Simulation summary

Q: What does HSE06@PBE give for InGa$_5$N$_6$ [P31m, trigonal] (+2% biaxial strain in the (10-10) plane)?
A: The calculated band gap is 2.25 eV.

Q: What does CHGNet 0.3.0 (machine-learned potential) give for K$_3$Cl$_2$Br [P$\bar{3}$m1, trigonal] (-2% biaxial strain in the (0001) plane)?
A: The volume is 30.0 Å³ per atom.

Task: estimate the LAK result for Sn2HfSiO8 [R3m] (on the lattice of Sn2GeSiO8).
Answer: calculated band gap 3.64 eV

Task: estimate the GW (G₀W₀@PBE) result for ordered MoSe$_{0.5}$Te$_{1.5}$ [P3m1, trigonal] (-2% uniaxial strain along [0001]).
Answer: calculated smallest direct gap 0.993 eV

Task: estimate the r²SCAN result for PZT 50/50 [R3m, rhombohedral].
Answer: calculated smallest direct gap 3.154 eV

Q: What does AM05 give for Mg2ZrTiO6 [P4/mmm]?
A: The lowest optical phonon at the zone centre (negative if imaginary) is -304.0 cm⁻¹.

Task: estimate the PET-OMat-S (machine-learned potential) result for MnFe$_3$Pt$_2$Ni$_2$ [Pmmm, orthorhombic].
Answer: shear modulus (Hill average) 74.97 GPa, Young's modulus (Hill average) 187.8 GPa, Poisson's ratio (Hill average) 0.252, longitudinal speed of sound in a polycrystal 4.375 km/s, transverse speed of sound in a polycrystal 2.518 km/s and elastic Debye temperature 355.8 K

Task: estimate the GGA-PBE result for SnGeTeSe [P1, triclinic].
Answer: formation energy -0.23 eV per atom

Task: estimate the r²SCAN+rVV10 result for ordered Zr$_{0.5}$Ti$_{0.5}$Si [P2$_1$/m, monoclinic] (+3% biaxial strain in the (100) plane).
Answer: density of states within about 0.2 eV of the Fermi level 0.266 states/eV per atom

Task: estimate the MACE-MPA-0 (machine-learned potential) result for HfZrNb2O8 [C2/m].
Answer: volume 12.7 Å³ per atom

Task: estimate the HSE result for AlBNP [P3m1, trigonal].
Answer: calculated band gap 2.12 eV

Task: estimate the r²SCAN result for ordered W$_{0.625}$Mo$_{0.375}$ [P2, monoclinic].
Answer: shortest distance from Mo to its first shell of neighbours 2.739 Å and longest distance from Mo to its first shell of neighbours 2.745 Å

Task: estimate the GFN1-xTB (tight binding) result for B$_2$NAs [P$\bar{4}$m2, tetragonal].
Answer: calculated band gap 2.05 eV

Q: What does PET-MAD-S 1.6+D3(BJ) (machine-learned potential) give for ordered MoS$_{1.25}$Se$_{0.75}$ [Pm, monoclinic] (+0.8% biaxial strain in the (001) plane)?
A: The volume is 19.2 Å³ per atom.

Task: estimate the r²SCAN result for cadmium telluride (+1.5% biaxial strain in the (001) plane).
Answer: volume 35.6 Å³ per atom
In the lab, unstrained CdTe (F-43m) shows a volume of 34.01 Å³/atom (diffraction).

Q: What does HSE give for ScPb2TaO6 [Pmm2] (+0.5% biaxial strain in the (001) plane)?
A: The calculated smallest direct gap is 3.836 eV.

Q: What does r²SCAN give for Ba$_2$ZrTiO$_6$ [P4/mmm, tetragonal] (-2% biaxial strain in the (110) plane)?
A: The strain normal to the (110) plane is 1.311 %.

Q: What does HSE give for Ni$_3$SO$_6$ [R3, rhombohedral] (spins ferromagnetic)?
A: The calculated band gap is 3.06 eV.

Q: What does r²SCAN give for cubic perovskite lead metastannate [Pm$\bar{3}$m, cubic] (remark: doubtful)?
A: The calculated smallest direct gap is 3.300 eV.
When PbSnO3 (Fd-3m) is measured, the band gap is 2.8 eV (powder, UV-vis diffuse reflectance).

Q: What does GGA-PBEsol give for a sheet of NbSe2?
A: The density of states within about 0.2 eV of the Fermi level is 0.885 states/eV per atom.

Q: What does GGA-PBEsol give for In$_2$GaAlN$_4$ [P3m1, trigonal] (+1.6% biaxial strain in the (0001) plane)?
A: The strain normal to the (0001) plane is -0.975 %.

Task: estimate the PBEsol+D3(BJ)-ATM result for NaMgP [P4/nmm].
Answer: bulk modulus 43 GPa

Task: estimate the r²SCAN result for MgPbSe$_2$ [R3m, rhombohedral] (remark: doubtful: it includes the strain energy of another functional's geometry).
Answer: formation energy -0.92 eV per atom

Q: What does PET-OMat-S (machine-learned potential) give for BaAl$_2$TiO$_6$ [P4/mmm, tetragonal] (at 1.5 GPa)?
A: The volume is 10.5 Å³ per atom.